Relaxed structures from a DFT study of C on Bi's site in SrBi2Ta2O9 (Cmc21)

They can include metastable forms and reference structures, such as a clean host or a free molecule. Learned potentials proposed many of the starting structures, and made any amorphous part.

A periodic cell (Bi35CO162Sr18Ta36, charge +1), relaxed in r2SCAN with forces of up to 0.11 eV/Å left:
252
Lattice="12.5713 8.3291 0 12.5713 -8.3291 0 0 0 -16.6749" pbc="T T T"
Bi 7.742 4.585 -16.354
Bi 7.479 -1.219 -16.337
Bi 17.58 -1.195 -16.304
Bi 20.119 1.531 -16.292
Bi 17.567 4.263 -16.345
O 5.84 2.937 -15.59
O 10.476 -2.705 -15.514
O 14.772 -2.7 -15.536
O 2.115 0.052 -15.472
O 22.998 0.077 -15.534
O 14.644 2.84 -15.52
O 10.445 2.853 -15.543
O 10.884 -5.482 -15.422
O 14.339 -5.509 -15.374
O 14.276 0.045 -15.411
O 10.866 0.051 -15.398
O 10.881 5.608 -15.421
O 14.248 5.602 -15.408
O 18.908 -2.626 -15.204
O 6.26 -2.765 -15.142
O 18.853 0.11 -15.116
O 18.827 2.837 -15.128
O 6.296 -0.088 -14.974
O 21.194 1.788 -14.165
O 8.623 4.575 -14.217
O 12.527 -7.179 -14.1
O 12.607 -1.651 -14.117
O 16.533 -0.994 -14.132
O 12.539 3.93 -14.084
O 16.515 4.476 -14.149
Ta 10.478 -6.932 -14.012
Sr 12.543 -4.171 -13.971
Ta 10.502 -1.377 -14.006
Ta 14.681 -1.378 -14.009
Ta 2.139 1.398 -13.978
Sr 12.59 1.404 -14.004
Ta 10.491 4.171 -14.022
Ta 14.682 4.183 -14.023
Sr 12.58 6.956 -13.971
O 8.664 -0.984 -13.947
Bi 5.092 -1.475 -13.676
O 3.915 1.799 -13.708
Bi 7.504 -4.317 -13.577
Bi 7.584 1.088 -13.56
Bi 20.079 -1.545 -13.509
Bi 17.581 1.249 -13.544
Bi 17.431 -4.418 -13.44
O 14.695 -2.87 -12.758
O 10.434 2.696 -12.76
O 14.659 2.694 -12.751
O 10.504 -2.857 -12.733
O 2.037 -0.093 -12.711
O 22.988 -0.071 -12.74
O 10.845 -5.6 -12.617
O 14.16 -5.606 -12.608
O 10.955 -0.054 -12.631
O 14.278 -0.06 -12.623
O 10.825 5.496 -12.632
O 14.291 5.493 -12.615
O 6.302 -2.813 -12.368
O 6.309 2.699 -12.419
O 18.826 2.714 -12.359
O 18.79 -2.843 -12.33
O 6.262 -0.075 -12.291
O 18.849 -0.06 -12.342
O 16.484 -4.56 -11.396
O 8.642 0.951 -11.437
O 8.592 -4.514 -11.322
O 12.571 -3.901 -11.275
O 21.162 -1.776 -11.328
O 16.518 1.025 -11.331
Ta 10.488 1.367 -11.251
O 12.56 1.644 -11.3
O 12.518 7.153 -11.303
Sr 12.546 -6.98 -11.203
Ta 10.435 -4.179 -11.23
Ta 14.603 -4.19 -11.232
O 3.937 -1.756 -11.184
Sr 12.574 -1.396 -11.197
Ta 14.672 1.383 -11.238
Sr 12.555 4.167 -11.214
Ta 10.453 6.926 -11.231
Ta 14.679 6.917 -11.222
Bi 7.546 -1.244 -10.777
Bi 17.59 -1.209 -10.78
Bi 5.056 1.511 -10.83
Bi 20.094 1.589 -10.772
Bi 7.52 4.35 -10.816
Bi 17.577 4.402 -10.803
O 10.431 -2.701 -9.955
O 14.695 -2.703 -9.966
O 23 0.072 -9.955
O 10.421 2.839 -9.973
O 14.679 2.857 -9.966
O 2.049 0.07 -9.945
O 10.861 -5.499 -9.85
O 14.267 -5.503 -9.833
O 10.854 0.051 -9.85
O 14.267 0.053 -9.848
O 10.837 5.591 -9.845
O 14.215 5.596 -9.842
O 6.3 -2.692 -9.563
O 18.827 -2.692 -9.572
O 6.287 0.087 -9.573
O 18.87 0.092 -9.578
O 6.29 2.866 -9.618
O 18.81 2.871 -9.569
O 3.945 1.745 -8.556
O 21.175 1.795 -8.573
O 16.502 4.576 -8.579
O 12.539 -7.174 -8.504
Ta 10.453 -6.927 -8.454
O 12.561 -1.64 -8.536
Ta 10.466 -1.378 -8.456
Ta 14.677 -1.379 -8.461
O 8.618 -0.995 -8.537
O 16.52 -1.007 -8.549
Ta 2.106 1.393 -8.457
O 12.553 3.906 -8.522
Ta 10.446 4.167 -8.464
Ta 14.659 4.182 -8.466
O 8.599 4.541 -8.548
Sr 12.551 -4.163 -8.425
Sr 12.568 1.393 -8.44
Sr 12.546 6.952 -8.442
Bi 17.628 -4.366 -8.033
Bi 7.524 -4.343 -8.004
Bi 5.019 -1.56 -8.015
Bi 20.114 -1.572 -8.03
Bi 7.56 1.194 -8.006
Bi 17.607 1.242 -8.039
O 10.435 -2.847 -7.17
O 14.671 -2.849 -7.17
O 2.101 -0.07 -7.168
O 22.983 -0.072 -7.176
O 10.445 2.687 -7.183
O 14.702 2.701 -7.184
O 10.839 -5.6 -7.061
O 14.263 -5.602 -7.065
O 10.887 -0.055 -7.069
O 14.266 -0.056 -7.074
O 10.845 5.495 -7.073
O 14.255 5.5 -7.07
O 6.288 -2.852 -6.785
O 18.849 -2.868 -6.821
O 6.295 -0.116 -6.816
O 18.875 -0.075 -6.825
O 6.326 2.695 -6.81
O 18.825 2.69 -6.8
O 8.599 -4.557 -5.766
O 3.937 -1.769 -5.772
O 21.182 -1.798 -5.758
O 8.63 0.975 -5.785
O 16.521 0.98 -5.781
O 12.586 1.627 -5.755
O 12.547 7.177 -5.773
Sr 12.554 -6.957 -5.668
O 16.513 -4.547 -5.713
Ta 10.452 -4.176 -5.676
Ta 14.664 -4.194 -5.683
O 12.538 -3.918 -5.739
Sr 12.585 -1.405 -5.675
Ta 10.471 1.362 -5.684
Ta 14.664 1.379 -5.686
Sr 12.557 4.149 -5.67
Ta 10.465 6.921 -5.681
Ta 14.657 6.918 -5.687
Bi 7.514 -1.236 -5.282
Bi 17.576 -1.133 -5.311
Bi 7.572 4.351 -5.289
Bi 5.023 1.562 -5.206
Bi 20.112 1.588 -5.232
Bi 17.564 4.359 -5.208
O 10.404 -2.704 -4.377
O 14.651 -2.728 -4.384
O 2.044 0.043 -4.384
O 23.038 0.073 -4.392
O 10.462 2.839 -4.407
O 14.686 2.836 -4.398
O 10.864 -5.501 -4.285
O 14.221 -5.514 -4.294
O 10.91 0.038 -4.294
O 14.279 0.03 -4.29
O 10.888 5.599 -4.296
O 14.25 5.589 -4.301
O 18.83 -2.685 -4.075
O 6.292 -2.692 -4.004
O 6.293 0.09 -4.046
O 18.864 0.082 -4.035
O 6.27 2.935 -4.016
O 18.819 2.866 -4.019
O 3.922 1.767 -3.169
O 16.539 -1.06 -3.024
O 8.658 -0.868 -2.958
O 21.185 1.774 -3.023
O 12.573 3.911 -2.968
O 16.507 4.537 -3.026
O 8.632 4.583 -3.04
O 12.562 -7.156 -2.913
Ta 10.458 -6.923 -2.902
Sr 12.566 -4.177 -2.904
O 12.561 -1.658 -2.945
Ta 10.52 -1.376 -2.898
Ta 14.699 -1.383 -2.905
Ta 2.109 1.394 -2.909
Sr 12.585 1.402 -2.888
Ta 10.46 4.178 -2.91
Ta 14.651 4.182 -2.897
Sr 12.581 6.962 -2.896
Bi 17.571 -4.129 -2.766
Bi 7.482 -4.346 -2.476
Bi 20.095 -1.534 -2.518
Bi 4.991 -1.591 -2.408
Bi 7.58 1.013 -2.415
Bi 17.602 1.2 -2.419
O 14.774 -2.87 -1.613
O 10.473 -2.843 -1.595
O 2.129 -0.073 -1.608
O 22.989 -0.069 -1.624
O 10.429 2.694 -1.632
O 14.681 2.702 -1.62
O 10.853 -5.574 -1.492
O 14.355 -5.597 -1.497
O 14.28 -0.066 -1.515
O 10.908 -0.047 -1.511
O 10.882 5.496 -1.518
O 14.266 5.514 -1.51
O 18.859 -2.915 -1.368
O 6.319 -0.234 -1.276
O 6.244 -2.935 -1.24
O 18.868 -0.12 -1.238
O 18.844 2.653 -1.243
O 5.77 2.76 -1.131
O 12.675 -3.921 -0.162
O 3.948 -1.834 -0.211
O 21.205 -1.818 -0.234
O 8.628 0.928 -0.241
O 16.524 1.015 -0.221
O 12.565 1.615 -0.197
O 12.551 7.206 -0.201
Sr 12.587 -6.94 -0.089
O 16.642 -4.598 -0.058
O 8.563 -4.51 -0.147
Ta 10.373 -4.186 -0.113
Ta 14.58 -4.166 -0.106
Ta 2.139 -1.387 -0.106
Sr 12.561 -1.372 -0.09
Ta 10.467 1.371 -0.13
Ta 14.667 1.372 -0.123
Sr 12.578 4.145 -0.109
Ta 10.54 6.946 -0.128
C 5.212 3.093 -0.009

A periodic cell (Bi35CO162Sr18Ta36, atomic moments summing to 0.7 μB), relaxed in r2SCAN with forces of up to 0.20 eV/Å left:
252
Lattice="12.5713 8.3291 0 12.5713 -8.3291 0 0 0 -16.6749" pbc="T T T"
Bi 7.51 -1.372 -16.572
Bi 7.561 4.46 -16.523
Bi 17.625 -1.243 -16.344
Bi 20.102 1.597 -16.302
Bi 17.57 4.386 -16.303
C 5.889 1.473 -15.641
O 10.412 -2.679 -15.518
O 14.661 -2.689 -15.514
O 2.13 0.06 -15.478
O 22.948 0.074 -15.524
O 10.44 2.857 -15.517
O 14.719 2.857 -15.521
O 10.82 -5.496 -15.397
O 14.381 -5.499 -15.385
O 10.842 0.056 -15.398
O 14.281 0.058 -15.404
O 10.861 5.597 -15.391
O 14.25 5.606 -15.413
O 18.859 -2.726 -15.179
O 6.265 -2.553 -15.194
O 6.232 0.337 -15.221
O 6.288 2.572 -15.2
O 18.874 0.093 -15.132
O 18.832 2.906 -15.109
O 12.53 -7.165 -14.127
O 12.567 -1.617 -14.082
O 16.527 -1.011 -14.101
O 21.185 1.807 -14.073
O 12.592 3.905 -14.082
O 16.513 4.621 -14.127
Ta 10.482 -6.935 -14.01
Sr 12.577 -4.161 -14.026
Ta 10.453 -1.372 -14.007
Ta 14.676 -1.375 -14.02
O 8.616 -0.959 -13.983
Ta 2.165 1.411 -14.001
Sr 12.57 1.387 -14.007
Ta 10.441 4.178 -14.009
Ta 14.646 4.177 -14.019
O 8.614 4.551 -14.001
Sr 12.576 6.968 -13.997
O 3.95 1.762 -13.732
Bi 7.573 -4.39 -13.504
Bi 4.978 -1.61 -13.455
Bi 20.099 -1.648 -13.547
Bi 17.616 1.173 -13.544
Bi 17.513 -4.44 -13.396
Bi 7.765 1.14 -13.313
O 10.473 -2.867 -12.748
O 14.68 -2.852 -12.747
O 2.023 -0.08 -12.729
O 23.042 -0.088 -12.739
O 10.448 2.68 -12.747
O 14.711 2.702 -12.738
O 10.877 -5.605 -12.613
O 14.188 -5.596 -12.624
O 10.892 -0.049 -12.612
O 14.274 -0.041 -12.622
O 10.904 5.493 -12.617
O 14.263 5.498 -12.625
O 6.271 -2.912 -12.334
O 18.801 -2.879 -12.303
O 6.319 -0.109 -12.315
O 18.872 -0.118 -12.328
O 6.358 2.684 -12.297
O 18.855 2.651 -12.325
O 16.505 -4.543 -11.417
O 3.94 -1.76 -11.386
O 21.189 -1.787 -11.353
O 8.614 -4.544 -11.345
O 12.58 -3.905 -11.286
O 8.656 0.986 -11.299
O 16.545 1.011 -11.314
O 12.569 1.649 -11.307
O 12.571 7.164 -11.266
Sr 12.564 -6.971 -11.222
Ta 10.463 -4.182 -11.239
Ta 14.615 -4.184 -11.244
Sr 12.581 -1.4 -11.221
Ta 10.558 1.385 -11.209
Ta 14.712 1.369 -11.237
Sr 12.583 4.172 -11.203
Ta 10.458 6.913 -11.239
Ta 14.645 6.934 -11.234
Bi 17.619 -1.253 -10.765
Bi 5.059 1.485 -10.757
Bi 20.106 1.506 -10.752
Bi 7.535 4.307 -10.756
Bi 7.557 -1.302 -10.708
Bi 17.606 4.273 -10.732
O 10.451 -2.693 -9.977
O 14.7 -2.706 -9.966
O 2.131 0.068 -9.956
O 23.016 0.074 -9.971
O 14.686 2.846 -9.963
O 10.462 2.866 -9.961
O 10.875 -5.495 -9.843
O 14.291 -5.502 -9.846
O 10.899 0.059 -9.827
O 14.268 0.052 -9.849
O 10.858 5.604 -9.834
O 14.292 5.6 -9.84
O 18.838 -2.714 -9.551
O 6.284 0.049 -9.559
O 18.878 0.059 -9.553
O 6.303 2.838 -9.568
O 18.848 2.834 -9.559
O 6.293 -2.725 -9.549
O 8.631 -1.031 -8.572
O 3.961 1.75 -8.565
O 16.531 4.513 -8.551
O 12.581 -7.188 -8.547
Ta 10.477 -6.935 -8.462
O 12.571 -1.648 -8.536
Ta 14.676 -1.381 -8.456
O 16.522 -1.013 -8.536
Ta 2.111 1.395 -8.452
O 21.198 1.76 -8.546
O 12.579 3.926 -8.529
Ta 14.675 4.172 -8.45
O 8.619 4.533 -8.524
Sr 12.577 -4.168 -8.424
Ta 10.487 -1.389 -8.448
Sr 12.591 1.4 -8.407
Ta 10.468 4.182 -8.444
Sr 12.574 6.945 -8.434
Bi 7.547 -4.37 -7.958
Bi 17.604 -4.36 -7.988
Bi 20.113 -1.589 -7.965
Bi 7.553 1.198 -7.976
Bi 17.59 1.178 -7.971
Bi 5.031 -1.587 -7.942
O 10.46 -2.872 -7.192
O 14.677 -2.858 -7.184
O 2.124 -0.077 -7.178
O 23.051 -0.084 -7.191
O 10.469 2.687 -7.192
O 14.677 2.691 -7.182
O 10.885 -5.62 -7.065
O 14.275 -5.614 -7.065
O 10.873 -0.066 -7.059
O 14.265 -0.059 -7.066
O 10.882 5.495 -7.056
O 14.284 5.497 -7.062
O 6.302 -2.895 -6.766
O 18.836 -2.89 -6.775
O 6.28 -0.106 -6.789
O 18.866 -0.114 -6.769
O 6.313 2.673 -6.81
O 18.843 2.653 -6.781
O 8.63 -4.575 -5.787
O 16.521 -4.552 -5.8
O 12.576 -3.933 -5.753
O 3.954 -1.771 -5.773
O 21.201 -1.749 -5.788
O 8.619 1.003 -5.794
O 16.521 0.995 -5.788
O 12.586 7.187 -5.753
Ta 10.481 -4.187 -5.674
Ta 14.679 -4.18 -5.672
Ta 10.467 1.378 -5.674
Ta 14.675 1.374 -5.668
O 12.569 1.626 -5.741
Ta 10.475 6.932 -5.676
Ta 14.67 6.931 -5.67
Sr 12.579 -6.95 -5.647
Sr 12.575 -1.403 -5.65
Sr 12.579 4.151 -5.649
Bi 7.552 -1.212 -5.17
Bi 17.592 -1.237 -5.193
Bi 5.034 1.547 -5.224
Bi 20.106 1.546 -5.222
Bi 7.538 4.308 -5.204
Bi 17.589 4.327 -5.18
O 10.466 -2.709 -4.415
O 14.7 -2.703 -4.403
O 2.109 0.073 -4.386
O 23.04 0.082 -4.405
O 10.441 2.863 -4.414
O 14.696 2.853 -4.404
O 10.878 -5.5 -4.28
O 14.269 -5.502 -4.28
O 10.853 0.062 -4.284
O 14.276 0.055 -4.285
O 10.889 5.618 -4.288
O 14.274 5.608 -4.285
O 6.307 2.845 -4.073
O 6.291 -2.693 -3.994
O 18.873 -2.668 -4.022
O 6.237 0.065 -4.013
O 18.867 0.075 -3.997
O 18.845 2.851 -4.018
O 12.568 -1.621 -3.018
O 8.628 -1.082 -3.007
O 16.516 -1.022 -2.979
O 3.961 1.762 -3.039
O 21.196 1.78 -2.997
O 12.575 3.914 -2.996
O 16.521 4.532 -2.997
O 8.64 4.581 -2.992
O 12.57 -7.168 -2.946
Ta 10.481 -6.927 -2.89
Ta 14.694 -6.919 -2.887
Sr 12.579 -4.151 -2.856
Ta 10.481 -1.376 -2.902
Ta 14.662 -1.376 -2.893
Sr 12.568 1.4 -2.877
Ta 10.482 4.189 -2.902
Ta 14.67 4.189 -2.888
Sr 12.583 6.966 -2.872
Bi 5.047 -1.503 -2.484
Bi 20.113 -1.491 -2.521
Bi 7.57 -4.387 -2.446
Bi 17.604 -4.376 -2.387
Bi 17.588 1.22 -2.4
Bi 7.543 1.29 -2.377
O 10.493 -2.846 -1.621
O 14.578 -2.828 -1.614
O 2.093 -0.067 -1.61
O 22.999 -0.088 -1.63
O 10.469 2.712 -1.627
O 14.668 2.709 -1.621
O 10.861 -5.609 -1.498
O 14.307 -5.586 -1.498
O 10.888 -0.055 -1.508
O 14.254 -0.042 -1.512
O 10.913 5.5 -1.51
O 14.246 5.513 -1.507
O 18.849 -2.768 -1.267
O 6.349 -0.177 -1.304
O 6.485 2.867 -1.327
O 6.344 -2.838 -1.227
O 18.894 -0.064 -1.23
O 18.838 2.699 -1.235
O 8.611 -4.505 -0.253
O 16.563 -4.294 -0.308
O 21.217 -1.871 -0.256
O 8.628 1.017 -0.295
O 16.52 1.017 -0.258
O 3.934 -1.818 -0.242
O 12.571 1.637 -0.171
O 12.543 7.209 -0.159
Sr 12.601 -6.917 -0.075
Ta 10.482 -4.17 -0.111
Ta 14.743 -4.168 -0.119
O 12.546 -3.956 -0.132
Ta 2.126 -1.384 -0.108
Sr 12.578 -1.416 -0.092
Ta 10.465 1.376 -0.123
Ta 14.672 1.376 -0.124
Sr 12.57 4.153 -0.093
Ta 10.498 6.933 -0.119

A periodic cell (Bi15CO72Sr8Ta16, charge -1), relaxed in r2SCAN with forces of up to 0.60 eV/Å left:
112
Lattice="0 0 -11.1166 0 11.1055 -5.5583 12.5713 -2.7764 0" pbc="T T T"
O 10.406 8.428 -15.516
O 1.678 8.374 -15.387
O 6.242 8.512 -15.127
O 12.549 3.928 -14.117
Ta 10.461 4.2 -13.991
O 8.622 4.617 -14.043
Ta 2.061 6.968 -13.986
Sr 12.563 6.985 -13.986
O 3.913 7.387 -14.019
Bi 7.532 6.804 -13.567
Bi 5.021 3.936 -13.492
Bi 4.963 9.522 -13.461
O 10.462 2.698 -12.736
O 1.982 5.504 -12.707
O 10.423 8.213 -12.739
O 1.733 2.739 -12.588
O 10.912 5.486 -12.588
O 1.635 8.284 -12.596
O 6.513 2.887 -12.459
O 6.26 5.541 -12.331
O 6.259 8.233 -12.322
O 8.618 0.982 -11.416
O 3.982 4.091 -11.386
O 3.909 9.356 -11.371
O 8.614 6.457 -11.35
Sr 0.02 1.406 -11.155
Ta 10.463 1.379 -11.214
O 12.527 1.589 -11.24
Sr 12.561 4.125 -11.164
Ta 2.163 4.166 -11.208
Ta 10.464 6.912 -11.208
O 12.528 7.165 -11.223
Ta 2.055 9.706 -11.206
Bi 7.481 -1.242 -10.875
Bi 7.492 4.342 -10.921
Bi 5.024 7.022 -10.75
C 5.747 1.436 -10.135
O 10.433 8.406 -9.968
O 2.099 0.048 -9.869
O 10.385 2.859 -9.947
O 2.041 5.626 -9.922
O 10.795 0.066 -9.806
O 1.811 2.825 -9.796
O 10.814 5.593 -9.801
O 1.682 8.368 -9.819
O 6.329 0.337 -9.628
O 6.234 5.531 -9.585
O 6.31 2.471 -9.549
O 6.283 8.354 -9.535
O 12.509 -1.592 -8.521
O 8.585 -0.995 -8.49
O 12.523 3.914 -8.487
O 3.932 7.251 -8.517
Ta 10.438 -1.377 -8.423
Ta 2.135 1.418 -8.398
Sr 12.554 1.386 -8.424
Ta 10.427 4.166 -8.412
O 8.582 4.525 -8.42
Sr 12.554 6.941 -8.391
Ta 2.083 6.957 -8.416
O 3.911 1.739 -8.048
Bi 7.503 6.656 -7.973
Bi 5.032 9.545 -8.002
Bi 7.694 1.185 -7.878
Bi 4.95 3.856 -7.894
O 10.414 2.652 -7.165
O 2.064 5.477 -7.153
O 10.46 8.229 -7.192
O 1.966 -0.079 -7.125
O 10.829 -0.061 -7.01
O 1.583 2.744 -7.029
O 10.855 5.486 -7.022
O 1.675 8.288 -7.043
O 6.313 -0.085 -6.783
O 6.368 2.698 -6.764
O 6.19 5.441 -6.746
O 6.294 8.216 -6.743
O 3.914 3.789 -5.864
O 8.6 6.592 -5.788
O 3.925 9.279 -5.764
O 12.558 1.671 -5.682
Ta 2.053 4.153 -5.651
Ta 10.45 6.942 -5.66
O 12.556 7.204 -5.71
Sr 12.56 -1.414 -5.627
O 8.623 0.967 -5.608
Ta 10.469 1.379 -5.614
Sr 12.555 4.184 -5.629
Ta 2.115 9.735 -5.636
Bi 7.537 -1.243 -5.157
Bi 5.042 1.502 -5.241
Bi 7.489 4.332 -5.199
Bi 4.999 7.147 -5.195
O 2.112 0.054 -4.355
O 10.413 2.883 -4.387
O 2.152 5.621 -4.365
O 1.696 2.827 -4.26
O 10.845 5.632 -4.259
O 10.919 0.057 -4.243
O 6.274 2.851 -4.069
O 6.215 0.03 -4.018
O 6.269 5.688 -3.982
O 8.644 -1.039 -3.023
O 3.955 1.76 -3.031
Ta 10.486 -1.377 -2.876
O 0.015 1.131 -2.949
Ta 2.12 1.402 -2.861
Sr 0.007 4.181 -2.815
Bi 7.539 1.249 -2.387
O 2.106 -0.069 -1.58
O 10.878 -0.08 -1.475
O 6.359 -0.223 -1.34

A periodic cell (Bi15CO72Sr8Ta16, charge -1), relaxed in r2SCAN with forces of up to 0.59 eV/Å left:
112
Lattice="0 0 -11.1166 0 11.1055 -5.5583 12.5713 -2.7764 0" pbc="T T T"
O 10.42 8.429 -15.521
O 1.689 8.366 -15.403
O 6.238 8.302 -15.155
O 12.504 3.936 -14.139
O 8.607 4.571 -14.127
O 3.929 7.194 -14.071
Ta 10.457 4.175 -14.017
Ta 2.082 6.958 -14.013
Sr 0.011 9.741 -13.989
Bi 5.079 9.584 -13.663
Bi 7.541 6.792 -13.637
Bi 5.035 4.025 -13.536
O 10.427 2.666 -12.761
O 10.56 8.225 -12.758
O 1.892 5.515 -12.731
O 1.743 2.748 -12.614
O 10.842 5.472 -12.601
O 1.681 8.289 -12.622
O 6.344 5.458 -12.415
O 6.312 8.251 -12.384
O 6.244 2.707 -12.156
O 3.95 4.266 -11.46
O 8.62 0.9 -11.35
O 8.613 6.668 -11.383
O 3.936 9.33 -11.251
Sr 0.044 1.403 -11.184
Ta 10.457 1.371 -11.227
O 12.522 1.578 -11.241
Sr 12.559 4.142 -11.204
Ta 2.136 4.185 -11.237
Ta 10.491 6.942 -11.231
O 12.54 7.149 -11.241
Ta 2.116 9.698 -11.222
C 5.594 2.293 -10.995
Bi 7.473 -1.256 -10.784
Bi 7.691 4.489 -10.826
Bi 5.038 7.083 -10.801
O 6.194 2.839 -10.004
O 10.394 2.862 -9.98
O 10.449 8.429 -9.967
O 2.146 0.034 -9.892
O 1.991 5.629 -9.937
O 10.82 0.054 -9.816
O 1.865 2.825 -9.83
O 10.794 5.602 -9.835
O 1.661 8.367 -9.837
O 6.326 5.652 -9.629
O 6.29 8.392 -9.56
O 6.313 -0.146 -9.402
O 0.013 1.173 -8.574
O 3.93 7.256 -8.595
O 12.511 3.937 -8.514
Sr 0.017 4.174 -8.463
O 8.578 4.516 -8.541
Ta 2.079 6.965 -8.452
Ta 10.521 -1.371 -8.432
Ta 2.174 1.405 -8.428
Ta 10.446 4.165 -8.435
Sr 12.56 6.944 -8.418
O 8.665 -1.021 -8.315
O 3.954 1.748 -8.091
Bi 7.588 1.023 -8.004
Bi 7.5 6.7 -7.969
Bi 5.004 9.498 -7.984
Bi 4.938 3.838 -7.892
O 10.437 2.666 -7.203
O 2.071 5.484 -7.182
O 10.432 8.238 -7.203
O 2.017 -0.076 -7.136
O 1.612 2.742 -7.061
O 1.677 8.285 -7.07
O 10.955 -0.056 -7.042
O 10.827 5.494 -7.049
O 6.345 2.651 -6.805
O 6.229 5.409 -6.772
O 6.225 8.137 -6.788
O 6.258 -0.126 -6.728
O 3.922 3.82 -5.871
O 8.64 0.928 -5.832
O 3.924 9.241 -5.79
Ta 10.473 1.36 -5.678
O 12.561 1.681 -5.72
Ta 2.04 4.15 -5.682
O 8.599 6.566 -5.744
Ta 10.442 6.945 -5.661
O 12.562 7.196 -5.73
Ta 2.122 9.725 -5.657
Sr 0.026 1.344 -5.647
Sr 12.552 4.188 -5.648
Bi 7.526 -1.312 -5.251
Bi 4.983 7.007 -5.251
Bi 5.076 1.488 -5.217
Bi 7.535 4.281 -5.206
O 2.091 0.06 -4.364
O 10.384 2.852 -4.423
O 2.098 5.605 -4.386
O 10.907 0.063 -4.28
O 1.695 2.82 -4.285
O 10.843 5.626 -4.278
O 6.289 0.039 -4.024
O 6.318 2.834 -3.997
O 6.245 5.588 -4.025
O 8.66 -0.92 -3.004
O 3.961 1.764 -3.049
O 12.57 -1.626 -2.945
Ta 10.515 -1.372 -2.886
Ta 2.142 1.403 -2.882
Sr 0.004 4.185 -2.853
Bi 7.576 1.022 -2.421
O 2.106 -0.065 -1.596
O 10.894 -0.069 -1.491
O 6.359 -0.3 -1.307

A periodic cell (Bi15CO72Sr8Ta16, charge +1), relaxed in r2SCAN with forces of up to 0.57 eV/Å left:
112
Lattice="0 0 -11.1166 0 11.1055 -5.5583 12.5713 -2.7764 0" pbc="T T T"
O 10.472 8.424 -15.522
O 1.682 8.369 -15.436
O 6.216 8.596 -15.149
O 12.537 3.938 -14.132
O 8.621 4.6 -14.097
O 3.927 7.334 -14.107
Ta 10.472 4.182 -14.016
Sr 12.546 6.933 -14.029
Ta 2.066 6.965 -14.026
Bi 5.022 3.984 -13.459
Bi 7.553 6.827 -13.532
Bi 4.956 9.538 -13.46
O 10.432 2.683 -12.768
O 10.422 8.225 -12.78
O 1.983 5.506 -12.748
O 1.738 2.74 -12.638
O 10.899 5.483 -12.633
O 1.672 8.294 -12.648
O 6.445 2.867 -12.372
O 6.289 5.545 -12.326
O 6.276 8.248 -12.322
O 8.6 0.983 -11.367
O 3.967 4.072 -11.409
O 8.633 6.445 -11.351
Sr 12.563 -1.379 -11.26
O 12.521 1.581 -11.292
Ta 2.143 4.163 -11.255
Ta 10.495 6.924 -11.252
O 12.565 7.203 -11.344
O 3.929 9.279 -11.295
Ta 10.454 1.374 -11.237
Sr 0.002 6.894 -11.216
Ta 2.083 9.702 -11.237
Bi 7.44 -1.275 -10.979
Bi 7.515 4.39 -10.903
Bi 4.995 7.062 -10.75
O 2.063 0.036 -9.969
O 10.405 2.859 -9.987
O 2.032 5.618 -9.958
O 10.466 8.393 -9.991
O 1.78 2.81 -9.861
O 10.876 5.597 -9.86
O 1.667 8.37 -9.858
O 10.839 0.027 -9.836
O 5.789 0.327 -9.521
O 5.937 2.559 -9.48
O 6.216 5.501 -9.534
O 6.284 8.35 -9.545
C 5.256 1.468 -9.308
O 4.085 1.561 -8.745
O 3.931 7.256 -8.558
Ta 10.353 -1.358 -8.463
O 8.548 -0.981 -8.484
O 0.082 1.15 -8.491
Ta 1.996 1.357 -8.503
O 12.533 3.898 -8.509
Sr 0.015 4.169 -8.471
Ta 10.447 4.181 -8.463
O 8.605 4.571 -8.501
Ta 2.071 6.95 -8.464
Sr 12.555 6.963 -8.44
Bi 7.588 6.738 -7.98
Bi 5.012 9.572 -8.004
Bi 5.032 4.156 -7.894
Bi 7.696 1.248 -7.739
O 2.201 -0.084 -7.204
O 10.398 2.654 -7.229
O 2.098 5.467 -7.188
O 10.471 8.244 -7.214
O 10.872 -0.083 -7.083
O 1.848 2.708 -7.095
O 10.856 5.493 -7.067
O 1.661 8.275 -7.092
O 6.272 -0.058 -6.782
O 6.338 2.766 -6.79
O 6.251 5.537 -6.762
O 6.351 8.285 -6.762
O 8.627 1.012 -5.797
O 12.552 1.606 -5.798
O 8.613 6.626 -5.83
O 12.553 7.188 -5.771
O 3.922 9.273 -5.829
Sr 0.006 1.392 -5.652
Ta 10.534 1.389 -5.681
O 3.994 3.888 -5.734
Ta 2.139 4.161 -5.676
Sr 12.565 4.164 -5.673
Ta 10.48 6.941 -5.69
Ta 2.099 9.701 -5.711
Bi 5.042 1.584 -5.152
Bi 4.996 7.174 -5.166
Bi 7.495 -1.251 -5.149
Bi 7.543 4.386 -5.136
O 2.1 0.076 -4.422
O 10.446 2.858 -4.434
O 2.081 5.626 -4.408
O 10.853 0.048 -4.303
O 1.691 2.831 -4.318
O 10.837 5.61 -4.307
O 6.207 0.054 -3.994
O 6.334 2.87 -4.017
O 6.296 5.745 -3.983
O 3.954 1.782 -3.064
O 8.601 -1.095 -3.008
O 0.013 1.167 -2.977
Ta 10.45 -1.373 -2.91
Ta 2.108 1.405 -2.907
Sr 0.002 4.17 -2.856
Bi 7.501 1.299 -2.322
O 2.111 -0.082 -1.652
O 10.841 -0.067 -1.522
O 6.258 -0.136 -1.262
